Computed values

Task: estimate the HISS result for Ba2Mg3In (R-3m).
Answer: electronic density of states near the Fermi level (within about 0.2 eV) 0.725 states/eV per atom

Q: What does WC give for orthorhombic PdAuAgIn (Pmmm)?
A: The electronic density of states near the Fermi level (within about 0.2 eV) is 0.409 states/eV per atom and the Fermi velocity averaged over the Fermi surface is 7.593 10⁵ m/s.

Task: estimate the LDA (VWN) result for In2GaTe2Se (P-3m1) (-1.5% biaxial strain in the (11-20) plane) (remark: doubtful).
Answer: electronic density of states near the Fermi level (within about 0.2 eV) 0.411 states/eV per atom

Task: estimate the PBEsol+SOC result for cubic perovskite calcium ferrate(IV).
Answer: electronic density of states near the Fermi level (within about 0.2 eV) 0.234 states/eV per atom, highest spin magnetic moment among all atomic sites 2.684 Bohr magnetons and max. abs. orbital moment on a single atom 0.017 Bohr magnetons
Measurements on CaFeO3 (Pnma) find an ordered moment of 3.5 μB (for Fe, the larger of two Fe moments, in a spiral model, at 15 K, by neutron diffraction, on a powder).

Task: estimate the HSE12s result for tetragonal Au$_{2}$NiSn (P4/mmm).
Answer: electronic density of states near the Fermi level (within about 0.2 eV) 0.329 states/eV per atom and Fermi velocity averaged over the Fermi surface 9.916 10⁵ m/s

Q: What does SOGGA give for tetragonal LaRuIrGa$_{2}$ (I-4m2)?
A: The electronic density of states near the Fermi level (within about 0.2 eV) is 0.443 states/eV per atom.

Q: What does vdW-DF3-opt2 give for Ag5Sn (C2)?
A: The electronic density of states near the Fermi level (within about 0.2 eV) is 0.283 states/eV per atom.

Task: estimate the r2SCAN+SOC result for hexagonal Zr$_{2}$InN (P6$_{3}$/mmc) (+0.75% isotropic strain within the (0001) plane).
Answer: electronic density of states near the Fermi level (within about 0.2 eV) 0.411 states/eV per atom, energy difference ΔE with respect to the unstrained lattice 1.465 meV atom⁻¹ and average in-plane stress (tensile positive) 1.791 GPa

Q: What does LDA give for tetragonal CuIn$_{5}$ (P4/mmm) (at the lattice parameters of AuIn$_{5}$)?
A: The electronic density of states near the Fermi level (within about 0.2 eV) is 0.434 states/eV per atom.

Task: estimate the LDA result for rhombohedral Cd$_{2}$Fe$_{3}$Si (R-3m).
Answer: electronic density of states near the Fermi level (within about 0.2 eV) 0.798 states/eV per atom, DOS spin polarization near E$_{F}$ -49.86 % and highest spin magnetic moment among all atomic sites 1.765 Bohr magnetons

Q: What does HSE12s give for cubic CuHf$_{3}$N$_{4}$ (Pm-3m)?
A: The electronic density of states near the Fermi level (within about 0.2 eV) is 0.245 states/eV per atom, the polycrystalline shear modulus in the Voigt-Reuss-Hill approximation is 153.9 GPa, the Hill-averaged Young's modulus is 388.0 GPa, the C11 is 486.5 GPa, the C12 is 161.8 GPa and the C44 is 148.6 GPa.

Q: What does GGA-PBEsol give for orthorhombic Sn$_{3}$Si$_{2}$ (Imm2)?
A: The electronic density of states near the Fermi level (within about 0.2 eV) is 0.077 states/eV per atom, the polycrystalline shear modulus in the Voigt-Reuss-Hill approximation is 31.26 GPa, the Hill-averaged Young's modulus is 79.02 GPa, the isotropic Poisson ratio (VRH) is 0.264, the Vickers hardness predicted by an empirical model is 4.720 GPa and the longitudinal acoustic velocity (polycrystalline average) is 4.489 km s⁻¹.

Q: What does r2SCAN+D3(BJ) give for SiSTe (R-3m) (+1.5% biaxial strain in the (0001) plane, other dimensions held)?
A: The electronic density of states near the Fermi level (within about 0.2 eV) is 0.324 states/eV per atom, the energy difference ΔE with respect to the unstrained lattice is 5.299 meV atom⁻¹ and the average in-plane stress (tensile positive) is 2.457 GPa.

Q: What does r2SCAN+SOC give for Z-phase TaCrN (P4/nmm) (-0.5% biaxial strain in the (100) plane)?
A: The electronic density of states near the Fermi level (within about 0.2 eV) is 0.339 states/eV per atom, the energy difference ΔE with respect to the unstrained lattice is 0.981 meV atom⁻¹ and the average in-plane stress (tensile positive) is -2.931 GPa.

Q: What does LDA give for V6Zn2C (Immm) (on the lattice of V6Al2C)?
A: The electronic density of states near the Fermi level (within about 0.2 eV) is 0.713 states/eV per atom.

Q: What does HISS+SOC give for tetragonal CaRh$_{2}$GaSi (I4mm) (external pressure of 10 GPa)?
A: The electronic density of states near the Fermi level (within about 0.2 eV) is 0.280 states/eV per atom.

Task: estimate the r²SCAN result for Rh3AsP (I212121) (+2.4% biaxial strain in the (100) plane).
Answer: electronic density of states near the Fermi level (within about 0.2 eV) 0.474 states/eV per atom, energy difference ΔE with respect to the unstrained lattice 15.80 meV atom⁻¹ and average in-plane stress (tensile positive) 6.954 GPa

Task: estimate the GGA-PBEsol result for tetragonal InSn (P4/mmm) (+1% strain applied along the [100] axis).
Answer: electronic density of states near the Fermi level (within about 0.2 eV) 0.508 states/eV per atom and Fermi velocity averaged over the Fermi surface 11.51 10⁵ m/s

Q: What does GGA-PBEsol give for monoclinic HgP$_{2}$ (C2/m)?
A: The electronic density of states near the Fermi level (within about 0.2 eV) is 0.342 states/eV per atom and the Fermi velocity averaged over the Fermi surface is 8.170 10⁵ m/s.

Task: estimate the optB88-vdW result for orthorhombic Lu$_{2}$Rh$_{2}$Sb (Immm).
Answer: electronic density of states near the Fermi level (within about 0.2 eV) 0.419 states/eV per atom

Task: estimate the r²SCAN result for BaCaN4 (C2) (-1% biaxial strain in the (001) plane).
Answer: electronic density of states near the Fermi level (within about 0.2 eV) 0.459 states/eV per atom, energy difference ΔE with respect to the unstrained lattice 0.974 meV atom⁻¹ and average in-plane stress (tensile positive) -0.950 GPa

Task: estimate the r²SCAN result for hexagonal TaNbC$_{2}$ (P-6m2).
Answer: electronic density of states near the Fermi level (within about 0.2 eV) 0.408 states/eV per atom, Fermi velocity averaged over the Fermi surface 6.501 10⁵ m/s, unscreened plasma energy averaged over polarisation directions 6.364 eV, bare in-plane plasma frequency ω$_{p}$,ab 5.600 eV, c-axis Drude plasma frequency 7.667 eV and product of resistivity and electron mean free path, averaged over directions 9.005 10⁻¹⁶ Ω m²

Task: estimate the rVV10 result for LiO8 (C2/m).
Answer: electronic density of states near the Fermi level (within about 0.2 eV) 0.328 states/eV per atom

Task: estimate the vdW-DF3-opt2 result for rhombohedral SnGe$_{3}$ (R3m) (-0.5% isotropic strain within the (0001) plane).
Answer: electronic density of states near the Fermi level (within about 0.2 eV) 0.074 states/eV per atom